Simulation summary

We ran r2SCAN+rVV10 on super-tetragonal BiFeO3 (+2.4% axial strain in the [110] direction) and found that its calculated band gap is 1.5 eV.
We ran DFT (r2SCAN) on VNi5 [C2/m] and found that its calculated band gap is 0.0 eV.
We ran hybrid DFT (HSE06) on MnFePd2 [I4/mmm, tetragonal] (in the TiFePd2 lattice) and found that its calculated band gap is 0.0 eV.
When ordered Na0.5Li0.5NbS2 [P-3m1, trigonal] is calculated with hybrid DFT (HSE06), the calculated band gap is 1.1 eV.
We ran hybrid DFT (HSE06) on Na2ZrSeO6 [R-3] and found that its calculated band gap is 3.8 eV.
We ran DD-PBE0 on NaCdF3 [R3c, rhombohedral] and found that its calculated band gap is 8.3 eV.
We ran HSE06+D3(BJ) on C6H9N3S2 [P21] and found that its calculated band gap is 2.9 eV.
We ran DFT (r2SCAN) on Ba4SiCl4 [C2/m, monoclinic] and found that its calculated band gap is 0.4 eV.
We ran r2SCAN+rVV10 on ordered TaCoSi0.5Ge0.5 [Pm, monoclinic] and found that its calculated band gap is 0.0 eV.
When unstrained Cu2ZnSnSe4 (tetragonal (kesterite or stannite), I-4) is measured, the band gap is 0.95 eV (300 K, spectroscopic ellipsometry). We ran hybrid DFT (HSE06) on kesterite Cu2ZnSnSe4 (uniaxial [100] strain of -3%, laterally clamped) and found that its calculated band gap is 0.8 eV.
We ran DFT (LDA) on ordered ZnSn0.5Ge0.5N2 [Pmn2_1, orthorhombic] ((010) biaxial strain, ε = +2.25%) and found that its calculated band gap is 0.6 eV.
When Gd2Ni8GaGe [Immm, orthorhombic] is calculated with DFT (PBEsol), the calculated band gap is 0.0 eV.
We ran CAM-B3LYP on Zn3SiO2F6 [P-3m1, trigonal] and found that its calculated band gap is 8.5 eV.
When Al4CO4 [Cmc2_1, orthorhombic] (sheared by +6.75% between the [010] and [100] axes) is calculated with hybrid DFT (HSE06), the calculated band gap is 5.1 eV.
When Ti6NiPt [Pm-3, cubic] is calculated with hybrid DFT (HSE06), the calculated band gap is 0.0 eV.
When CuMn2InTe4 [I-42m, tetragonal] is calculated with hybrid DFT (HSE06), the calculated band gap is 1.9 eV.